DFT results

| crystal | space group | system | method | remark | result | expt. |
|---|---|---|---|---|---|---|
| BiSbBr6 | R3 | - | PBE+D3(BJ) | - | bulk modulus B$_0$ 11 GPa | - |
| ThCl$_4$ | I4$_1$/amd, no. 141 | neutral thorium vacancy defect, 30-atom cell, Cl-rich | DFT (r2SCAN) | doubtful: the cell, or its vacuum, may be too small for this result | formation energy 1.10 eV | - |
| Sn$_4$Cu$_3$Au | C2/m, no. 12 | (010) surface, 4.2 Å film | DFT (r2SCAN) | - | vacuum work function 4.56 eV | - |
| Ti$_5$Ge$_3$ | P6$_3$/mcm, no. 193 | neutral titanium vacancy defect (8-fold site), 32-atom cell | PW91 | - | electronic density of states near the Fermi level (within about 0.4 eV) 0.766 states/eV per atom | - |
| Li | Fm-3m, no. 225 | (001) surface, 19.4 Å film | WC | - | calculated band-gap energy 0.00 eV | bulk Li (phase not stated): band gap = 0 eV (a metal, no gap) |
| Zr3CN2 | Immm | - | PET-MAD-S 1.6 (machine-learned potential) | - | E$_f$ -1.73 eV atom⁻¹ | - |
| Pt$_3$SSe$_5$ | Cm, no. 8 | two-dimensional structure, 1 layer | r2SCAN+rVV10 | doubtful | ionization energy 5.95 eV | - |
| TiZrN | Cmmm, no. 65 | (100) surface, 10.4 Å film | DFT (PBEsol) | - | vacuum work function 3.63 eV | - |
| K$_2$BrCl | P4/mmm, no. 123 | - | DFT (PBEsol) | - | V/N 28.1 Å3/atom | - |
| Au$_2$O$_3$ | Fdd2, no. 43 | - | DFT (PBEsol) | - | calculated band-gap energy 0.91 eV | - |
| MoZrW$_2$Se$_8$ | - | two-dimensional structure | DFT (PBE) | - | mixing energy relative to isostructural WMoSe$_4$ and WZrSe$_4$ sheets 35.51 meV atom⁻¹ | - |
| Te | Cmmm | (100) surface, 11.3 Å film | DFT (PBEsol) | - | surface energy 0.34 J/m2 | - |
| MgSr$_2$B$_2$O$_6$ | C2/m, no. 12 | (100) surface, 11.8 Å film | DFT (PBEsol) | - | calculated E$_g$ (direct) 3.459 eV | bulk MgSr2B2O6 (C2/m): optical gap = 7.21 eV (single crystal, UV cut-off edge in transmission) |
| Al$_3$CuPt | P-3m1, no. 164 | - | DFT (PBE) | - | electronic density of states near the Fermi level (within about 0.4 eV) 0.193 states/eV per atom | - |
| wurtzite CuI | - | (10-10) surface, 14.9 Å film | DFT (PBE) | - | nearest-neighbor distance averaged over all atoms 2.600 Å; slab thickness between the outermost nuclei 12.70 Å; smallest interatomic separation 2.521 Å | - |
| Al$_2$GaP$_2$As | Imm2, no. 44 | - | GW (G0W0@PBE) | - | calculated band-gap energy 2.02 eV | - |